DFT results

When VHf2S3Se3 (P3m1) is calculated with DFT (PBEsol), the largest spin moment on one atom is 1.160 μB.
We ran revTPSS on NiCo5Fe4 (P4/mmm) (under uniaxial strain of +3% in the [100] direction) and found that its theoretical band gap is 0.00 eV.
When Ge3Sn3N8 (Pm) is calculated with DFT (r2SCAN), the mean distance from the Sn site to its 4 nearest neighbours is 2.010 Å.
When Al5BN6 (P3m1) is calculated with DFT (PBE), the volume is 10.0 Å³/atom.
When GaInNSb (P3m1) is calculated with DFT (PBE), the lowest optical phonon at the zone centre (negative if imaginary) is 54.88 cm⁻¹.
When Hf3S4Se2 (P-3m1) is calculated with hybrid DFT (HSE06), the theoretical smallest direct gap is 1.733 eV.
We ran DFT (PBE) on Ni2AlSb (P4mm) and found that its lattice constant a is 3.425 Å, its lattice constant c is 5.117 Å, its density is 7.361 g/cm³, its mean distance to the nearest neighbour is 2.467 Å, its shortest distance from Al to its first shell of neighbours is 2.398 Å and its longest distance from Al to its first shell of neighbours is 2.994 Å.
When a 2D sheet of Bi2S3 (ε_biax = -2% in plane) is calculated with PBE0@PBE, the electron affinity is 4.56 eV.
We ran PBE+U on V2FeO3F3 (P21) and found that its formation energy is -2.59 eV/atom.
We ran PET-OMat-S (machine-learned potential) on L12 Au3Pd (Pm-3m) (under uniaxial strain of +3% in the [001] direction) (remark: without LO-TO splitting) and found that its highest zone-center phonon frequency is 158 cm-1.
When Ba3Sn2O7 (I4/mmm) is calculated with DFT (PBE), the bulk modulus is 109 GPa.
When SiC (P3m1) ((10-10) in-plane biaxial strain of -1.2%) is calculated with EDIP (force field), the volume is 10.2 Å³/atom. In experiments on unstrained SiC (24-layer polytype, R3m), the volume is 10.37 Å³/atom (diffraction).
When SnGe3 (Cm) is calculated with DFT (r2SCAN) (remark: doubtful: it includes the strain energy of another functional's geometry), the formation energy is 0.06 eV/atom.
We ran hybrid DFT (HSE06) on Ga2In2SSe3 (P3m1) and found that its theoretical band gap is 1.39 eV.
When PtPdGeSi (Pm) is calculated with PET-OMat-S (machine-learned potential), the shear modulus (Hill average) is 52.42 GPa and the Young's modulus (Hill average) is 139.8 GPa.
When KF (Fm-3m) (at 8 GPa) is calculated with DFT (PBE) (remark: doubtful), the hole mass (harmonic mean over directions) is 2.398 m_e.